Q: What does GGA-PBEsol give for CuCdHgAlS4 in I-4?
A: The transverse elastic wave velocity in the polycrystal is 2.168 km s⁻¹ and the elastic-constant Debye temperature T$_D$ is 261.9 K.

Q: What does r²SCAN give for BaF$_4$Mn in Cmc2$_1$ (remark: not the ground state)?
A: The cell volume per atom is 15.8 Å³/atom.
Measurements on it find a volume of 15.93 Å³/atom (245 K, diffraction).

Q: What does r²SCAN give for a nitrogen-on-oxygen substitution (site 2 of 8) in HfO$_8$Ti$_2$V in Cm (1-in-32 replacement)?
A: The substitution energy is 4.33 eV.

Q: What does GGA-PBEsol give for Mn2Fe4MgZnN2 in I4/mmm?
A: The ΔE$_{mix}$ vs. P4/mmm MnFe$_2$ZnN and P4/mmm MnFe$_2$MgN is 4.241 meV atom⁻¹, the ν$_H$ is 0.273, the polycrystalline longitudinal elastic wave velocity v$_l$ is 7.093 km s⁻¹, the transverse elastic wave velocity in the polycrystal is 3.965 km s⁻¹ and the elastic-constant Debye temperature T$_D$ is 602.0 K.

Task: estimate the HSE result for a neutral germanium interstitial in ordered Sn$_{0.5}$Ge$_{0.5}$O$_2$ in C2/m (36-atom supercell).
Answer: maximum atomic displacement in the host lattice 3.056 angstrom

Q: What does GGA-PBEsol give for the (101) surface of Rb2TeAt6 in I4/m (20.2 Å film)?
A: The electron affinity (EA) is 4.24 eV.

Q: What does HISS give for the (001) surface of LuPO4 in I41/a (8.2 Å film) (remark: doubtful: it includes the strain energy of another functional's geometry)?
A: The surface energy per unit area is 0.84 J/m2.

Task: estimate the LDA result for the (110) face of AuPtTi in I4mm (t$_{film}$ = 4.7 Å).
Answer: computed energy gap 0.00 eV

Task: estimate the HSE06+D3(BJ) result for a neutral selenium vacancy (site 5 of 9) in Hf$_4$SSe$_9$Ta in P1 (30-atom supercell).
Answer: near-Fermi-level density of states (DOS, window half-width ≈ 0.4 eV) 0.101 states/eV per atom

Q: What does r²SCAN give for ordered BaCaZn$_{0.75}$Cd$_{0.25}$ in Cm?
A: The crystallographic density D$_x$ is 3.517 g/cm^3, the average nearest-neighbor distance ⟨d$_{NN}$⟩ is 3.097 angstrom, the a is 8.883 angstrom, the b-axis length is 9.197 angstrom, the lattice constant c is 11.98 angstrom and the interaxial angle β in the conventional cell is 100.7 °.

Q: What does r²SCAN give for Cl$_5$Cs$_2$Tl$_3$ in C2/m?
A: The formation energy is -1.59 eV/atom.

Task: estimate the r²SCAN result for the (100) face of CuNiRhTa in I$\bar{4}$m2 (t$_{film}$ = 5.7 Å).
Answer: average nearest-neighbor distance ⟨d$_{NN}$⟩ 2.559 angstrom, extent of the slab's atomic coordinates along the surface normal 3.869 angstrom and min. internuclear distance 2.508 angstrom